## SnGe2SSe5 in #8
HSE06+D3 results
computed band gap: 0.91 eV

## PdS2O5 in #15, +1.2% isotropic strain within the (010) plane
GW (G0W0@PBEsol) results
computed band gap: 2.52 eV

## Cu4P3S4 in #2, -2.4% isotropic strain within the (001) plane
B1WC results
computed band gap: 2.05 eV

## Ta2Ge in I4/mcm
HSEsol results
computed band gap: 0.00 eV
experimental value: Ta2Ge (phase not stated): band gap = 0 eV (a metal, no gap)

## C10H8Br2Cl2N2Pt in #2
optB88-vdW results
computed band gap: 1.81 eV

## CaYLi2In2 in #164
HSE12s results
computed band gap: 0.00 eV

## Ga2AlN2Sb in #186
hybrid DFT (HSE06) results
computed band gap: 0.00 eV

## MgTlO6I in #149
hybrid DFT (HSE06) results
computed band gap: 1.93 eV

## CI3F in #62, in the unit cell of CBr3F
PBEsol0 results
computed band gap: 3.13 eV

## YbRh3B2 in #191
DFT (r2SCAN) results
remark: 4f levels left out
computed band gap: 0.00 eV

## CrPt5 in #6, +2.4% strain along the [010] axis, no transverse cell relaxation
MS-PBEl results
computed band gap: 0.00 eV

## tin in #166
hybrid DFT (HSE06) results
computed band gap: 0.00 eV
experimental value: Sn (Fd-3m): band gap = 0 eV (at an unstated temperature)

## InGa2TeSe2 in P3m1, -1% biaxial strain in the (0001) plane
DFT-LDA results
computed band gap: 0.29 eV

## Sc2BiSbS6 in #8, in the unit cell of Sc2BiSbSe6
DD-RSH-CAM results
computed band gap: 2.14 eV

## Fe3Co4Si2 in #164
HISS results
computed band gap: 0.00 eV

## MoRu2Ni in #123
HSE12 results
computed band gap: 0.00 eV

## Ta2NbVC3 in #8
DFT-LDA results
computed band gap: 0.00 eV

## orthorhombic iridium monosilicide, +4.5% axial strain in the [010] direction
hybrid DFT (HSE06) results
computed band gap: 0.00 eV

## CuIF6 in #156
DFT (PBEsol) results
computed band gap: 0.00 eV

## Ga2Se2Te in I41md, -0.75% biaxial strain in the (001) plane
hybrid DFT (HSE06) results
computed band gap: 2.64 eV

## BaPbSn2O6 in #25, -3% isotropic strain within the (010) plane
HSE06@PBE results
computed band gap: 3.00 eV

## Co2O3 in Ia-3
DFT (r2SCAN) results
computed band gap: 0.80 eV
experimental value: Co2O3 (phase not stated): band gap = 1.8 eV (approximate value)

## Y4HfAu5 in #123
DFT-LDA results
computed band gap: 0.00 eV

## Mg3Cd2ZnTe6 in #156
M06-SX results
computed band gap: 2.10 eV